## Co2NiSi6 (I4/mmm), -2% uniaxial strain along [110]
GFN1-xTB (tight binding) results
volume: 14 Å³ per atom

## InGa2P3 (#146), at the lattice parameters of InGa2As3
PBEsol results
hole mass (harmonic mean over directions): 0.096 m_e

## CsCuMnF6 (#15)
r²SCAN results
largest spin moment on one atom: 3.710 μB

## Ba2TiRuO6 (#123), (001) in-plane biaxial strain of -3%
PET-OMat-S (machine-learned potential) results
energy relative to the unstrained cell: 24.58 meV/atom
mean in-plane stress, positive in tension: -10.68 GPa

## ordered GaP0.5As0.5 (#156), +1.5% [11-20]/[1-100] shear strain
HSE06@PBE results
calculated band gap: 1.6 eV
expt.: unstrained GaP0.5As0.5 (alloy, F-43m): band gap 2.0 eV (300 K)

## MnFeCo6 (P4/mmm), -2.4% uniaxial strain along [110], other dimensions held
LDA results
net magnetic moment: 0.5 μB per atom

## alpha-GeTe (R3m)
PET-MAD-S 1.6 (machine-learned potential) results
volume: 28 Å³ per atom
expt.: GeTe (Fm-3m): volume 27.27 Å³/atom (diffraction)

## matlockite-type BaFI (P4/nmm), +1.6% uniaxial strain along [100]
PBE+D3 results
remark: doubtful
hole mass (harmonic mean over directions): 0.909 m_e